Simulation summary

## tetragonal Ni3Fe2Mn in P4/mmm, No. 123, +0.8% biaxial strain in the (001) plane
PET-OMat-S (machine-learned potential) results
mean atomic volume: 11 Å³/atom

## tetragonal ZnCo6GeC2 in P4/mmm, No. 123
PBEsol results
mean atomic volume: 10 Å³/atom

## orthorhombic Zr2SrCaO6 in Amm2, No. 38
MACE-MPA-0 (machine-learned potential) results
mean atomic volume: 15 Å³/atom

## Rb2ClBr in P4/mmm, -1.5% biaxial strain in the (001) plane
PET-OMAD-S (machine-learned potential) results
mean atomic volume: 31 Å³/atom

## ThCr2Si2-type Pd2SrSb2, -0.75% biaxial strain in the (001) plane
PET-MAD-S 1.6 (machine-learned potential) results
mean atomic volume: 24 Å³/atom

## orthorhombic Cd3Pb2S4Se in Imm2, No. 44, -0.75% biaxial strain in the (001) plane
PBEsol results
mean atomic volume: 29 Å³/atom

## rhombohedral TiCs2Cl3Br3 in R3m, No. 160, at 3 GPa
r2SCAN results
mean atomic volume: 28 Å³/atom

## MgKF3 fluoroperovskite, -0.5% biaxial strain in the (110) plane
RPBE results
mean atomic volume: 14 Å³/atom
experiment: unstrained MgKF3 (Pm-3m): volume = 12.67 Å³/atom (diffraction)

## Cu2Sb in P4/nmm, -1% uniaxial strain along [110]
PET-OMAD-S (machine-learned potential) results
mean atomic volume: 16 Å³/atom
experiment: unstrained Cu2Sb (P4/nmm): volume = 16.28 Å³/atom (diffraction)

## monoclinic CuAgZr4 in C2/m, No. 12, +2.25% biaxial strain in the (010) plane
r2SCAN results
mean atomic volume: 21 Å³/atom

## MgHgSeTe in Pmm2
PET-OMat-S (machine-learned potential) results
mean atomic volume: 32 Å³/atom

## trigonal Ta3Ti3C4Si2 in P3m1, No. 156
PBE results
mean atomic volume: 13 Å³/atom

## tetragonal Ni2PdCoFe4 in P4/mmm, No. 123
EAM (force field) results
remark: doubtful: it relaxed to a cell whose proportions differ from the given one's by over 8%
mean atomic volume: 12 Å³/atom

## tetragonal AlGaMgSe4 in I-4, No. 82
PBEsol+D3 results
mean atomic volume: 24 Å³/atom

## In3PAsSb in Cm
PBEsol results
mean atomic volume: 29 Å³/atom

## cubic TiSi in F-43m, No. 216, at 12 GPa
r2SCAN results
mean atomic volume: 21 Å³/atom

## tetragonal ordered Ga0.4Al0.6N in I-4m2, No. 119, at 6 GPa
PBE results
mean atomic volume: 11 Å³/atom

## Se in C2/m, at 4.5 GPa
LDA results
mean atomic volume: 21 Å³/atom
experiment: Se (P21/c) at ambient pressure: volume = 30.28 Å³/atom (diffraction)

## cubic ReSTe in F-43m, No. 216
PBE results
mean atomic volume: 22 Å³/atom
experiment: volume = 21.11 Å³/atom (296 K, diffraction)

## trigonal ZrSi3O8 in P3, No. 143
PBEsol results
mean atomic volume: 19 Å³/atom

## La2CdSi in Amm2
RPBE results
mean atomic volume: 30 Å³/atom

## tetragonal GaInSc2N4 in I4/mmm, No. 139
MACE-MPA-0 (machine-learned potential) results
mean atomic volume: 12 Å³/atom

## HgSiN2 in Pna21, at 2.5 GPa
SevenNet-l3i5 (machine-learned potential) results
mean atomic volume: 13 Å³/atom

## YAlBN3 in P3m1
r2SCAN results
mean atomic volume: 11 Å³/atom